First-principles data

According to HSE, IrPS (space group P2_13) has a calculated bandgap energy of 2.68 eV. At the r²SCAN level, Nb3Mo2Ru intermetallic (space group Cmmm) shows a bulk modulus B of 234 GPa. At the r²SCAN level, the (33-1) facet of NaCd11(CN2)12 (space group C2/m) shows a vacuum work function of 5.34 eV. According to r²SCAN, Cs3Ca2F7 (space group I4/mmm) has a bulk modulus B of 43 GPa. At the r²SCAN level, LiV3O8 (lithium vanadium oxide) (space group P2_1/m) shows a ΔEf of -2.49 eV/atom. According to r²SCAN, TiNi4P2 (space group P42/mnm) (remark: the magnetic order is undecided) has a largest atom-resolved magnetic moment of 0.29 μB, a magnetization of 0.10 T, a modulus of the electron spin polarization P(EF) of 0.00 % and an E(lowest non-FM order) − E(FM) of 2 meV per magnetic atom. At the r²SCAN level, PrPd2Si2 (praseodymium palladium silicide) (space group I4/mmm) shows a ΔEf of -0.96 eV/atom. According to the study of adsorption in HSE06+D4 (starting from r2SCAN's structures), the (010) facet of Ba2Ta2O7 (barium tantalum oxide) (space group Cmcm) has an energy of adsorption of OH from the D4-corrected HSE06 hybrid functional of 2.44 eV. According to r²SCAN, the (010) facet of Sr3Pd2Bi3 intermetallic (space group Cmcm) has a vacuum work function of 2.83 eV. According to r2SCAN+rVV10, the (101) facet of TlBC4N4 (space group I4_1/a) has an E_vac − E_VBM of 7.80 eV. According to r²SCAN, Sc3AsS2 (space group Immm) has a magnetic moment per atom of 0.00 μB per atom. At the r2SCAN+rVV10 level, BeCN2 (space group I-4m2) shows an average volume per atom of 9.4 Å^3/atom. At the HSE level, CuTaO3 (copper tantalum oxide) (space group R-3c) shows a calculated bandgap energy of 2.10 eV. Experiment gives it a band gap of 2.23 eV (powder, diffuse reflectance). At the r2SCAN+rVV10 level, Ag2S (silver sulfide) (space group Cmcm) shows a magnetic moment per atom of 0.00 μB per atom. According to r²SCAN, Mg3Cu2Si2 (magnesium copper silicide) (space group Pbcm) has a bulk modulus B of 79 GPa. According to r2SCAN+rVV10, Ni4InSb12 (nickel indium antimonide) (space group Im-3) has a magnetic moment per atom of 0.00 μB per atom.